DFT results

Ga2NP (R3m), +2% uniaxial strain along [1-100], other dimensions held by r2SCAN meta-GGA -> calculated electronic band gap 0.00 eV
rhombohedral ordered Cd0.25Mg0.75O (R-3m, no. 166) by r2SCAN meta-GGA (remark: without LO-TO splitting) -> highest Γ-point phonon frequency 640 1/cm
orthorhombic TaNb5AsP5 (Imm2, no. 44) by MACE-MPA-0 (machine-learned potential) -> Voigt–Reuss–Hill shear modulus 109.1 GPa, VRH Young's modulus 277.7 GPa, Hill-averaged Poisson ratio 0.272, polycrystalline longitudinal elastic wave velocity vl 6.756 km/s, vt (polycrystal) 3.780 km/s, Debye temperature from elastic constants 498.6 K
tetragonal BeAg2TiSe4 (I-42m, no. 121) by HSE06 hybrid DFT -> calculated lowest direct band-gap energy E_dir 1.927 eV
orthorhombic ordered Ca2In0.5Ga2.5Si (Imm2, no. 44) by PET-OMat-S (machine-learned potential) (remark: without LO-TO splitting) -> highest Γ-point phonon frequency 287 1/cm
triclinic ordered CuAlTeSe0.5S0.5 (P1, no. 1) by r2SCAN meta-GGA -> V/N 23.4 Å³ per atom
tetragonal Hf5BN4 (I4/m, no. 87), at 6 GPa by HSEsol -> calculated electronic band gap 0.00 eV
CaBi2 (Cmcm) by r2SCAN meta-GGA (remark: without LO-TO splitting) -> highest Γ-point phonon frequency 164 1/cm
HfGe2 (Cmcm), +2% uniaxial strain along [001], other dimensions held by DFT (PBEsol) -> N(E) within ~0.2 eV of EF 0.269 states/eV per atom, E_strained − E_unstrained 4.641 meV atom⁻¹, uniaxial stress σ (positive in tension) 4.227 GPa
tetragonal Sr4Sb2O (I4mm, no. 107), on the lattice of Sr4Bi2O by HSE06 hybrid DFT -> calculated lowest direct band-gap energy E_dir 1.734 eV
tetragonal YSc2InN4 (I4/mmm, no. 139) by DFT (PBEsol) -> frequency of the lowest Γ-point optical mode (negative values denote imaginary frequencies) 116.6 1/cm, κl,avg (300 K) 6.854 W/mK, lattice thermal conductivity perpendicular to the c axis at 300 K 7.194 W/mK, lattice thermal conductivity parallel to c (300 K) 6.174 W/mK, isotopically pure lattice thermal conductivity κ_pure at 300 K, averaged over x, y and z 6.856 W/mK
ZnSe (Fm-3m), +2% biaxial strain in the (001) plane by DFT (PBEsol) -> V/N 18.8 Å³ per atom [experiment: unstrained ZnSe (F-43m): volume = 22.55 Å³/atom (diffraction)]
Ta2NbC3 (P4/nmm) by PET-OMat-S (machine-learned potential) (remark: without LO-TO splitting) -> highest Γ-point phonon frequency 599 1/cm
rhombohedral alite (C3S), -3.6% biaxial strain in the (10-10) plane by DFT (PBEsol) -> E_strained − E_unstrained 22.05 meV atom⁻¹, avg. in-plane stress (+ = tension) -7.634 GPa
tetragonal TiNbWAl (P4mm, no. 99) by DFT (PBEsol) -> N(E) within ~0.2 eV of EF 0.562 states/eV per atom, ⟨vF⟩ 2.760 10⁵ m/s, Voigt–Reuss–Hill shear modulus 76.02 GPa, VRH Young's modulus 198.6 GPa, elastic constant C11 273.6 GPa, elastic constant C12 136.2 GPa
cubic MgYAuCu (F-43m, no. 216) by PET-OMat-S (machine-learned potential) -> polycrystalline longitudinal elastic wave velocity vl 3.369 km/s, vt (polycrystal) 1.120 km/s, Debye temperature from elastic constants 140.4 K